Compound, Space group, System, Method, Remark, Result, measured
rhombohedral Bi2S3, "R-3c, rhombohedral", under uniaxial strain of -0.8% in the [0001] direction, hybrid DFT (HSE06), -, mean transverse strain 0.335 %, -
trigonal ZnHfN2, "P3m1, trigonal", -, G0W0+BSE, -, refractive index at 589 nm with excitons 2.906, -
tetragonal Au2Ag2SnSb, "I4mm, tetragonal", -, SevenNet-l3i5 (machine-learned potential), -, volume 21 Å³/atom, -
MoPd5, P-62m, -, AM05, -, density of states within about 0.2 eV of the Fermi level 0.992 states/eV per atom, -
cubic perovskite SrGeO3, -, -, hybrid DFT (HSE06), -, volume 11 Å³/atom, "SrGeO3 (C2/c): volume = 15.91 Å³/atom (293 K, diffraction)"
arsenopyrite-type FeSbS, -, -, hybrid DFT (HSE06), -, calculated band gap 1.3 eV, -
BeB2C2, Pnnm, -, hybrid DFT (HSE06), -, calculated smallest direct gap 2.642 eV, -
tetragonal Co3Cu, "I4/mmm, tetragonal", -, r²SCAN+SOC, -, calculated band gap 0.0 eV, -
monoclinic Nb10SnPb, "C2/m, monoclinic", -, hybrid DFT (HSE06), -, density of states within about 0.4 eV of the Fermi level 0.618 states/eV per atom; highest zone-centre vibration of the computed cell 245.9 cm⁻¹, -
rhombohedral ZnZrO3, "R3c, rhombohedral", -, DFT-PBEsol, without LO-TO splitting, highest zone-center phonon 727 cm-1, -
orthorhombic Cs4Ag2CuAuTe4, "Imm2, orthorhombic", -, MACE-MPA-0 (machine-learned potential), -, shear modulus (Hill average) 12.83 GPa; Young's modulus (Hill average) 32.59 GPa; highest zone-centre vibration of the computed cell 158.8 cm⁻¹; energy of mixing from Cs2AgAuTe2 and Cs2AgCuTe2 in the P-6m2 structure -3.043 meV/atom; Poisson's ratio (Hill average) 0.270; longitudinal speed of sound in a polycrystal 2.708 km/s, -
cubic CdHe2SnF6, "Fm-3m, cubic", -, hybrid DFT (HSE06), -, calculated smallest direct gap 6.189 eV; shear modulus (Hill average) 23.73 GPa; Young's modulus (Hill average) 63.94 GPa; elastic constant C11 153.0 GPa; elastic constant C12 28.01 GPa; elastic constant C44 10.72 GPa, -